Calculated properties

formula, symmetry, case, functional, remark, result, lab value
ordered In0.5Ga0.5Se0.5Te0.5, "Cm, monoclinic", -, rev-vdW-DF2, -, formation energy -0.3 eV/atom, -
Heusler MnCo2Si, -, under an applied pressure of 2.5 GPa, PBEsol, -, volume 11 Å³/atom, MnCo2Si (Fm-3m) at ambient pressure: volume 11.09 Å³/atom (diffraction)
MgMnZnN3, "Cc, monoclinic", ε_biax = +1.2% in the (100) plane, PBE, -, "density of states within about 0.4 eV of the Fermi level 0.225 states/eV per atom; spin polarisation near the Fermi level 22.55 %; largest spin moment on one atom 1.513 μB; energy relative to the unstrained cell 2.251 meV/atom; mean in-plane stress, positive in tension 2.962 GPa", -
molybdenum mononitride, "P6_3/mmc, hexagonal", ε_biax = -2.4% in the (0001) plane, PET-OMAD-S (machine-learned potential), -, lowest optical phonon at the zone centre (negative if imaginary) 125.7 cm⁻¹, -
GeSb2Se2Te2, "I-4m2, tetragonal", -, PBE, -, formation energy -0.1 eV/atom, -
ordered Ge0.375Si0.625, "Amm2, orthorhombic", ε_biax = -2% in the (100) plane, GFN1-xTB (tight binding), without LO-TO splitting, highest zone-center phonon frequency 466 cm-1, -
Ga2Ru, P4/mmm, -, PBE, -, formation energy -0.3 eV/atom, "Ga2Ru (Fddd): formation enthalpy -123 kJ/mol (give or take 0.017, by direct synthesis calorimetry)"
cesium silver bismuth bromide, "P4/mmm, tetragonal", uniaxial [100] strain of +3%, PET-OMAD-S (machine-learned potential), -, "energy relative to the unstrained cell 4.149 meV/atom; uniaxial stress, positive in tension 1.173 GPa", -